DFT results

Pt2S2SeSn in No. 12; PET-OMat-S (machine-learned potential); shear modulus (Hill average): 28.16 GPa; Young's modulus (Hill average): 72.60 GPa; Poisson's ratio (Hill average): 0.289; longitudinal speed of sound in a polycrystal: 3.351 km/s; transverse speed of sound in a polycrystal: 1.826 km/s; elastic Debye temperature: 218.5 K
NbRu2Ti3 in No. 123, on the lattice of Ti3NbCo2; HSE06; calculated band gap: 0.0 eV
C34H54Te2 in No. 2; vdW-DF3-opt1 (remark: doubtful: it includes the strain energy of another functional's geometry); formation energy: -0.1 eV/atom
AuBiSr in No. 187; MS-PBEl; volume: 31 Å³/atom; vs measured: AuBiSr (P63/mmc): volume = 28.80 Å³/atom (diffraction)
BaMnSb in No. 129; LDA (remark: not the ground state); formation energy: -0.2 eV/atom
Ni5U in No. 216, +4.5% biaxial strain in the (111) plane, other dimensions held; r2SCAN (remark: without LO-TO splitting); highest zone-center phonon frequency: 346 cm-1
Ba6C8CoFe in No. 2; PBEsol; formation energy: 0.0 eV/atom
Os2Sb2TeS in P-1, -1.2% uniaxial strain along [010]; r2SCAN; longest distance from Os to its first shell of neighbours: 2.898 Å; mean transverse strain: 0.267 %
AgCu6In in No. 187; PET-OMat-S (machine-learned potential); shear modulus (Hill average): 21.31 GPa; Young's modulus (Hill average): 60.32 GPa; elastic constant C11: 141.3 GPa; elastic constant C12: 120.9 GPa; elastic constant C13: 87.83 GPa; elastic constant C33: 195.1 GPa
CdMoO6Sr2 in No. 225; r2SCAN (remark: doubtful); hole mass (harmonic mean over directions): 0.629 m_e
semseyite (Pb9S21Sb8), +2.25% shear strain between [100] and [010]; LDA; calculated smallest direct gap: 1.509 eV; vs measured: unstrained Pb9S21Sb8 (C2/c): band gap = 1.5 eV (powder, diffuse reflectance absorption edge)
FeGe2Mg6 in No. 189, -3% biaxial strain in the (11-20) plane; HSE06; calculated band gap: 0.0 eV